Calculated properties

Compound	Space group	System	Theory	Remark	Result	expt.
LiNaO$_6$Ta$_2$	R32	-	DFT-PBEsol	-	mass per unit volume 7.178 g/cc; average distance from each atom to its closest neighbor 2.020 Å; unit-cell edge length a 5.356 Å; cell parameter along the c axis 13.62 Å; average of the 12 shortest interatomic distances from the Na site 2.742 Å	-
MgZn3O4	P3m1	+1% biaxial strain in the (0001) plane, other dimensions held	PET-OMat-S (machine-learned potential)	-	strain energy 2.159 meV/atom; average in-plane stress (tensile positive) 2.791 GPa	-
Ba$_2$O$_6$SnZr	P4/mmm	cell parameters taken from Ba$_2$TiSnO$_6$	DFT-r2SCAN	-	calculated band gap 4.35 eV	unstrained BaZr0.5Sn0.5O3 (alloy, Pm-3m): band gap = 4.2 eV (UV-vis diffuse reflectance at room temperature)
Zn2Al3	C2/m	-	DFT-PBE	-	calculated band gap 0.00 eV	-
AlAs$_4$Ga$_3$InN	Cm	-	DFT-PBEsol	-	mean density of states in a window of roughly ±0.2 eV centred on E$_F$ 0.045 states/eV per atom	-
GeSiO4	C2221	-1% uniaxial strain along [001]	HSE06@PBE	-	calculated smallest direct gap 6.136 eV	-
Cs$_5$I$_6$Rb	P2/m	-	DFT-PBE	without LO-TO splitting	highest optical phonon frequency at Γ 69 cm⁻¹	-
AlCo	Pm$\bar{3}$m	cell parameters taken from TiCo	vdW-DF-cx	-	incompressibility 118 GPa	unstrained AlCo (CsCl type, Pm-3m): bulk modulus = 162 GPa
wurtzite AlP	P63mc	+2% uniaxial strain along [1-100]	BLYP	-	lowest q = 0 optical phonon frequency ν$_{opt}$ (minus sign if imaginary) 112.7 cm⁻¹	-
fluorite-type In$_2$Pt	-	-	DFT-PBEsol	-	mean density of states in a window of roughly ±0.2 eV centred on E$_F$ 0.379 states/eV per atom; mean carrier speed at the Fermi energy 11.33 10⁵ m/s; Voigt–Reuss–Hill shear modulus 30.83 GPa; VRH Young's modulus 84.51 GPa; C11 146.4 GPa; C12 89.92 GPa	-
La3TiAl2O9	Cmmm	+1.6% biaxial strain in the (001) plane	LAK	-	total magnetic moment per atom 0.06 Bohr magnetons per atom	-
NiAgSi4	P4/mmm	at 6 GPa	revPBE	doubtful: it relaxed to a cell whose proportions differ from the given one's by over 8%	cell volume per atom 15.4 Å³/atom	-
F$_6$FeLiNa$_2$	P$\bar{3}$m1	-	DFT-PBE	without LO-TO splitting	highest optical phonon frequency at Γ 619 cm⁻¹	-
AlNb	Cmme	cell parameters taken from WAl	DFT-r2SCAN	-	mean density of states in a window of roughly ±0.2 eV centred on E$_F$ 0.375 states/eV per atom; mean carrier speed at the Fermi energy 6.131 10⁵ m/s	-
AlInO$_6$Sn$_2$	R3	-1% (0001) biaxial strain	DFT-PBEsol	-	strain along the (0001) plane normal 1.081 %	-
lithium tellurite	Cc	-	DFT (LDA)	-	incompressibility 60 GPa	-
GeO$_4$Sn	P2$_1$/c	-1.6% (001) biaxial strain	PET-MAD-S 1.6 (machine-learned potential)	-	lowest q = 0 optical phonon frequency ν$_{opt}$ (minus sign if imaginary) 61.98 cm⁻¹	-
face-centered cubic copper	-	-	optB86b-vdW	-	incompressibility 150 GPa	bulk modulus = 140 GPa (fcc)
Cu$_3$Mn$_4$O$_{12}$Pr	Im$\bar{3}$	-	PBE+U	-	cell volume per atom 10.4 Å³/atom	-
Si$_2$TiZr	Pmn2$_1$	-	PET-OMat-S (machine-learned potential)	-	cell volume per atom 16.4 Å³/atom	-
PtS$_7$SeSn$_3$	R3m	-	PW91	doubtful: it includes the strain energy of another functional's geometry	formation energy per atom -0.42 eV atom⁻¹	-
GeSi	Pmma	(010) biaxial strain, ε$_∥$ = -3%, ε$_⊥$ = 0	PET-OMAD-S (machine-learned potential)	-	lowest q = 0 optical phonon frequency ν$_{opt}$ (minus sign if imaginary) 80.01 cm⁻¹	-
CuZr	Cm	(100) biaxial strain, ε$_∥$ = +2.4%, ε$_⊥$ = 0	DFT-PBEsol	-	mean density of states in a window of roughly ±0.2 eV centred on E$_F$ 1.026 states/eV per atom; strain energy 15.76 meV/atom; average in-plane stress (tensile positive) 6.129 GPa	-
CuMg$_3$O$_4$	Pm$\bar{3}$m	-	DFT-PBE	without LO-TO splitting	highest optical phonon frequency at Γ 508 cm⁻¹	-
AsLi$_5$O	F$\bar{4}$3m	-	DFT-r2SCAN	-	hole eff. mass (directional harmonic avg.) 0.323 m0	-
MoN$_2$V	P4/mmm	pressurized to 6 GPa	DFT (LDA)	doubtful	mean carrier speed at the Fermi energy 4.064 10⁵ m/s; maximum local spin moment 0.000 Bohr magnetons	-
AsIn$_6$P$_5$	P$\bar{4}$m2	-	DFT-PBEsol	-	hole eff. mass (directional harmonic avg.) 0.080 m0	-
zinc-blende aluminium nitride	-	cell parameters taken from GaN	PBE+D3(BJ)+SOC	without LO-TO splitting	highest optical phonon frequency at Γ 572 cm⁻¹	AlN (F-43m): highest zone-centre phonon = 646 cm⁻¹ (film, infrared spectroscopic ellipsometry)
CrTaS4	Cmmm	+0.75% uniaxial strain along [010]	DFT-PBEsol	-	cell volume per atom 18.5 Å³/atom	-
O$_4$SiTe	Cmmm	-	DFT-PBEsol	-	mass per unit volume 5.551 g/cc; average distance from each atom to its closest neighbor 1.866 Å; unit-cell edge length a 6.661 Å; b lattice parameter 6.687 Å; cell parameter along the c axis 2.951 Å; average of the 6 shortest interatomic distances from the Si site 1.835 Å	-
orthorhombic tridymite (SiO2)	C2221	+2.25% shear strain between [001] and [010]	Vashishta (force field)	-	strain energy -2.969 meV/atom; shear stress component 1.162 GPa	-
TiVNbN3	P3m1	-	PET-OMat-S (machine-learned potential)	-	Voigt–Reuss–Hill shear modulus 123.2 GPa; VRH Young's modulus 321.3 GPa; C11 434.2 GPa; C12 169.7 GPa; C13 215.3 GPa; C33 385.2 GPa	-